{"formula": "SrSbO3", "sg": "C2/m, #12", "xc": "SevenNet-l3i5 (machine-learned potential)", "G_VRH [GPa]": 42.37, "isotropic Young's modulus in the Voigt–Reuss–Hill (VRH) scheme [GPa]": 113.8, "Poisson's ratio from the Hill-averaged bulk and shear moduli": 0.343, "polycrystalline longitudinal elastic wave velocity v_l [km/s]": 5.542, "speed of sound (shear waves, polycrystal) [km/s]": 2.707, "θ_D from elastic constants [K]": 368.9}
{"formula": "SiSeO", "sg": "P31, #144", "xc": "PET-MAD-S 1.6 (machine-learned potential)", "G_VRH [GPa]": 28.30, "isotropic Young's modulus in the Voigt–Reuss–Hill (VRH) scheme [GPa]": 70.43, "C11 [GPa]": 72.28, "C12 [GPa]": 27.38, "C13 [GPa]": 30.62, "C33 [GPa]": 95.14}
{"formula": "Ba2IrAuIn4 intermetallic", "sg": "Amm2, #38", "xc": "PET-OMat-S (machine-learned potential)", "G_VRH [GPa]": 13.67, "isotropic Young's modulus in the Voigt–Reuss–Hill (VRH) scheme [GPa]": 36.88, "Poisson's ratio from the Hill-averaged bulk and shear moduli": 0.348, "polycrystalline longitudinal elastic wave velocity v_l [km/s]": 2.667, "speed of sound (shear waves, polycrystal) [km/s]": 1.286, "θ_D from elastic constants [K]": 141.4}
{"formula": "In5PBi2Sb2", "sg": "I-4m2, #119", "xc": "MACE-MPA-0 (machine-learned potential)", "G_VRH [GPa]": 13.31, "isotropic Young's modulus in the Voigt–Reuss–Hill (VRH) scheme [GPa]": 36.01, "C11 [GPa]": 63.35, "C12 [GPa]": 24.04, "C13 [GPa]": 35.02, "C33 [GPa]": 51.55}
{"formula": "Fe4Pt2Au3", "sg": "Imm2", "xc": "PET-OMat-S (machine-learned potential)", "G_VRH [GPa]": 42.03, "isotropic Young's modulus in the Voigt–Reuss–Hill (VRH) scheme [GPa]": 113.2, "Poisson's ratio from the Hill-averaged bulk and shear moduli": 0.346, "polycrystalline longitudinal elastic wave velocity v_l [km/s]": 3.464, "speed of sound (shear waves, polycrystal) [km/s]": 1.680, "θ_D from elastic constants [K]": 228.3}
{"formula": "lutetium cobalt nickel silicide (Lu2Co3NiSi4)", "sg": "Ibam, #72", "case": "ordered Ibam structure with 50% unlike-atom pairs", "xc": "PET-OMat-S (machine-learned potential)", "G_VRH [GPa]": 83.35, "isotropic Young's modulus in the Voigt–Reuss–Hill (VRH) scheme [GPa]": 210.1, "highest Γ-point phonon frequency of the simulation cell [cm^-1]": 434.1, "total energy with respect to the C222-ordered phase [meV atom⁻¹]": 0.658, "Poisson's ratio from the Hill-averaged bulk and shear moduli": 0.260, "polycrystalline longitudinal elastic wave velocity v_l [km/s]": 5.629}
{"formula": "HgMn6Te7", "sg": "I-4m2", "xc": "MACE-MPA-0 (machine-learned potential)", "G_VRH [GPa]": 12.22, "isotropic Young's modulus in the Voigt–Reuss–Hill (VRH) scheme [GPa]": 33.18, "C11 [GPa]": 59.30, "C12 [GPa]": 24.18, "C13 [GPa]": 33.59, "C33 [GPa]": 47.95}
{"formula": "SrSbAsO6", "sg": "P312, #149", "xc": "DFT-PBEsol", "G_VRH [GPa]": 53.20, "isotropic Young's modulus in the Voigt–Reuss–Hill (VRH) scheme [GPa]": 137.2, "C11 [GPa]": 249.3, "C12 [GPa]": 111.9, "C13 [GPa]": 55.01}
{"formula": "Sc3Co2Ag3 intermetallic", "sg": "P-62m, #189", "xc": "SevenNet-l3i5 (machine-learned potential)", "G_VRH [GPa]": 25.20, "isotropic Young's modulus in the Voigt–Reuss–Hill (VRH) scheme [GPa]": 69.44, "C11 [GPa]": 146.4, "C12 [GPa]": 82.09, "C13 [GPa]": 70.14, "C33 [GPa]": 122.0}
{"formula": "SnSi6C3Ge4", "sg": "Imm2, #44", "xc": "PET-OMAD-S (machine-learned potential)", "G_VRH [GPa]": 19.97, "isotropic Young's modulus in the Voigt–Reuss–Hill (VRH) scheme [GPa]": 56.47, "Poisson's ratio from the Hill-averaged bulk and shear moduli": 0.414, "empirically estimated Vickers hardness [GPa]": 3.015, "polycrystalline longitudinal elastic wave velocity v_l [km/s]": 5.572, "speed of sound (shear waves, polycrystal) [km/s]": 2.135}
{"formula": "Nb2W5 intermetallic", "sg": "R-3m, #166", "xc": "MACE-MPA-0 (machine-learned potential)", "G_VRH [GPa]": 123.1, "isotropic Young's modulus in the Voigt–Reuss–Hill (VRH) scheme [GPa]": 327.7, "C11 [GPa]": 481.2, "C12 [GPa]": 235.7, "C13 [GPa]": 256.3, "C33 [GPa]": 455.0}
{"formula": "magnesium mercury zinc telluride (Mg3HgZnTe5)", "sg": "R3m, #160", "xc": "PET-MAD-S 1.6 (machine-learned potential)", "G_VRH [GPa]": 13.92, "isotropic Young's modulus in the Voigt–Reuss–Hill (VRH) scheme [GPa]": 37.19, "C11 [GPa]": 59.75, "C12 [GPa]": 28.07, "C13 [GPa]": 24.12, "C33 [GPa]": 67.65}
{"formula": "PtCo2PdNi4 intermetallic", "sg": "P-4m2, #115", "xc": "EAM (force field)", "G_VRH [GPa]": 60.74, "isotropic Young's modulus in the Voigt–Reuss–Hill (VRH) scheme [GPa]": 164.3, "C11 [GPa]": 226.9, "C12 [GPa]": 166.1, "C13 [GPa]": 163.4, "C33 [GPa]": 233.7}
{"formula": "yttrium tantalum oxide (YTaO4)", "sg": "Cmc21, #36", "expt.": "YTaO4 (P2/c): Young's modulus = 182 GPa (film, nanoindentation)", "xc": "optPBE-vdW", "G_VRH [GPa]": 68.84, "isotropic Young's modulus in the Voigt–Reuss–Hill (VRH) scheme [GPa]": 171.0, "Poisson's ratio from the Hill-averaged bulk and shear moduli": 0.242, "polycrystalline longitudinal elastic wave velocity v_l [km/s]": 5.432, "speed of sound (shear waves, polycrystal) [km/s]": 3.168}
{"formula": "ScTi3Bi2P2", "sg": "P-6m2", "case": "P3m1 order with 28% unlike pairs", "xc": "DFT-PBEsol", "G_VRH [GPa]": 46.99, "isotropic Young's modulus in the Voigt–Reuss–Hill (VRH) scheme [GPa]": 122.4, "highest Γ-point phonon frequency of the simulation cell [cm^-1]": 420.2, "Poisson's ratio from the Hill-averaged bulk and shear moduli": 0.302, "polycrystalline longitudinal elastic wave velocity v_l [km/s]": 4.774, "speed of sound (shear waves, polycrystal) [km/s]": 2.540}
{"formula": "Ca5Cd4Al", "sg": "P4/mmm", "xc": "DFT-PBEsol", "G_VRH [GPa]": 23.12, "isotropic Young's modulus in the Voigt–Reuss–Hill (VRH) scheme [GPa]": 57.26, "C11 [GPa]": 52.66, "C12 [GPa]": 28.36, "C13 [GPa]": 28.36, "C33 [GPa]": 52.80}
{"formula": "tantalum boride (TaB12)", "sg": "Fm-3m, #225", "xc": "PET-OMat-S (machine-learned potential)", "G_VRH [GPa]": 183.3, "isotropic Young's modulus in the Voigt–Reuss–Hill (VRH) scheme [GPa]": 440.1, "C11 [GPa]": 399.8, "C12 [GPa]": 167.5, "C44 [GPa]": 248.9, "Poisson's ratio from the Hill-averaged bulk and shear moduli": 0.201}
{"formula": "WPd3 intermetallic", "sg": "Pm-3n, #223", "xc": "EAM (force field)", "G_VRH [GPa]": 36.58, "isotropic Young's modulus in the Voigt–Reuss–Hill (VRH) scheme [GPa]": 103.3, "C11 [GPa]": 318.9, "C12 [GPa]": 132.6, "C44 [GPa]": 17.22, "Poisson's ratio from the Hill-averaged bulk and shear moduli": 0.412}
{"formula": "Nb4Ru2CoCu intermetallic", "sg": "Amm2, #38", "xc": "PET-OMat-S (machine-learned potential)", "G_VRH [GPa]": 44.05, "isotropic Young's modulus in the Voigt–Reuss–Hill (VRH) scheme [GPa]": 122.9, "Poisson's ratio from the Hill-averaged bulk and shear moduli": 0.396, "polycrystalline longitudinal elastic wave velocity v_l [km/s]": 5.229, "speed of sound (shear waves, polycrystal) [km/s]": 2.173, "θ_D from elastic constants [K]": 293.6}
{"formula": "CaC2-II", "sg": "C2/c, #15", "xc": "PET-OMat-S (machine-learned potential)", "G_VRH [GPa]": 16.64, "isotropic Young's modulus in the Voigt–Reuss–Hill (VRH) scheme [GPa]": 44.99, "Poisson's ratio from the Hill-averaged bulk and shear moduli": 0.352, "polycrystalline longitudinal elastic wave velocity v_l [km/s]": 5.767, "speed of sound (shear waves, polycrystal) [km/s]": 2.759, "θ_D from elastic constants [K]": 364.9}
{"formula": "CoNiAgCu intermetallic", "sg": "Pmm2, #25", "xc": "EAM (force field)", "G_VRH [GPa]": 33.80, "isotropic Young's modulus in the Voigt–Reuss–Hill (VRH) scheme [GPa]": 93.17, "Poisson's ratio from the Hill-averaged bulk and shear moduli": 0.378, "polycrystalline longitudinal elastic wave velocity v_l [km/s]": 4.336, "speed of sound (shear waves, polycrystal) [km/s]": 1.919, "θ_D from elastic constants [K]": 273.7}
{"formula": "Cd3Mg2STe4", "sg": "Cm, #8", "xc": "DFT-r2SCAN", "G_VRH [GPa]": 14.53, "isotropic Young's modulus in the Voigt–Reuss–Hill (VRH) scheme [GPa]": 39.07, "Poisson's ratio from the Hill-averaged bulk and shear moduli": 0.345, "polycrystalline longitudinal elastic wave velocity v_l [km/s]": 3.586, "speed of sound (shear waves, polycrystal) [km/s]": 1.746}
{"formula": "cadmium mercury zinc selenide (Cd3HgZn4Se8)", "sg": "R3m, #160", "xc": "PET-OMat-S (machine-learned potential)", "G_VRH [GPa]": 19.81, "isotropic Young's modulus in the Voigt–Reuss–Hill (VRH) scheme [GPa]": 52.26, "C11 [GPa]": 76.76, "C12 [GPa]": 33.38, "C13 [GPa]": 30.52, "C33 [GPa]": 90.94}
{"formula": "He", "sg": "P63/mmc, #194", "case": "under an applied pressure of 1.5 GPa", "xc": "rVV10", "G_VRH [GPa]": 3.40, "isotropic Young's modulus in the Voigt–Reuss–Hill (VRH) scheme [GPa]": 9.00, "C11 [GPa]": 13.54, "C12 [GPa]": 7.01, "C13 [GPa]": 5.04}